Benchmark for ScRuSi (Pnma)

Debye temperature: expt.: 388 K (orthorhombic Co2P-type (TiNiSi-type), calorimetric, low-temperature specific heat) | calculated: r2SCAN 410 K
Band gap: expt.: 0 eV (a metal, no gap) | calculated: r2SCAN 0.00 eV; PBEsol 0.00 eV; HSE06 0.00 eV